* hexagonal LiMg$_2$ (space group P$\bar{6}$2m, No. 189): PET-OMat-S (machine-learned potential) Voigt–Reuss–Hill shear modulus 14.12 GPa, Young's modulus (Voigt–Reuss–Hill average) 36.23 GPa, energy relative to the P$\bar{3}$m1 phase -16.51 meV/atom
* Sr2AlBiO6 (space group P4/mmm): GGA-PBEsol Voigt–Reuss–Hill shear modulus 92.38 GPa, Young's modulus (Voigt–Reuss–Hill average) 227.0 GPa, elastic stiffness c11 290.2 GPa, elastic stiffness c12 67.51 GPa, elastic stiffness c13 72.34 GPa, elastic stiffness c33 251.7 GPa
* orthorhombic Au$_2$AgSn (space group Amm2, No. 38): MACE-MPA-0 (machine-learned potential) Voigt–Reuss–Hill shear modulus 9.58 GPa, Young's modulus (Voigt–Reuss–Hill average) 27.65 GPa, VRH Poisson's ratio 0.442, polycrystalline longitudinal sound velocity 2.658 km/s, isotropic aggregate V$_S$ 0.855 km/s, Debye temperature from elastic constants 107.4 K
* monoclinic Co$_2$Ni$_2$SiGe$_3$ (space group Pm, No. 6): SevenNet-l3i5 (machine-learned potential) Voigt–Reuss–Hill shear modulus 40.63 GPa, Young's modulus (Voigt–Reuss–Hill average) 112.4 GPa, VRH Poisson's ratio 0.383, polycrystalline longitudinal sound velocity 5.296 km/s, isotropic aggregate V$_S$ 2.303 km/s, Debye temperature from elastic constants 329.0 K
* cubic cerium(IV) oxide: PET-OMat-S (machine-learned potential) Voigt–Reuss–Hill shear modulus 70.93 GPa, Young's modulus (Voigt–Reuss–Hill average) 187.3 GPa, elastic stiffness c11 334.8 GPa, elastic stiffness c12 93.36 GPa, elastic stiffness c44 48.95 GPa, VRH Poisson's ratio 0.320; vs experiment: shear modulus = 82.7 GPa (cubic fluorite, ceramic, ultrasonic shear sound speed and XRD density), Young's modulus = 249 GPa (fluorite, polycrystal, 298 K), C11 = 403 GPa (fluorite, single crystal, 298 K), C12 = 105 GPa (fluorite, single crystal, 298 K), C44 = 60 GPa (Brillouin scattering), Poisson's ratio = 0.3 (fluorite)
* CdS (space group P63mc): r2SCAN meta-GGA Voigt–Reuss–Hill shear modulus 17.00 GPa, Young's modulus (Voigt–Reuss–Hill average) 46.64 GPa, elastic stiffness c11 84.92 GPa, elastic stiffness c12 52.74 GPa, elastic stiffness c13 43.73 GPa; vs experiment: CdS (hexagonal, P63mc): shear modulus = 15 GPa (293 K, polycrystal average from single-crystal data), Young's modulus = 42 GPa (293 K, polycrystal average from single-crystal data)
* tetragonal Pt$_6$InBi (space group P4/mmm, No. 123): PET-MAD-S 1.6 (machine-learned potential) Voigt–Reuss–Hill shear modulus 58.01 GPa, Young's modulus (Voigt–Reuss–Hill average) 156.9 GPa, elastic stiffness c11 233.9 GPa, elastic stiffness c12 152.3 GPa, elastic stiffness c13 146.2 GPa, elastic stiffness c33 238.3 GPa
* orthorhombic Ga$_7$P$_6$As (space group Imm2, No. 44): MACE-MPA-0 (machine-learned potential) Voigt–Reuss–Hill shear modulus 41.93 GPa, Young's modulus (Voigt–Reuss–Hill average) 107.0 GPa, VRH Poisson's ratio 0.276, theoretical Vickers hardness (H$_v$, empirical model) 6.332 GPa, polycrystalline longitudinal sound velocity 5.691 km/s, isotropic aggregate V$_S$ 3.167 km/s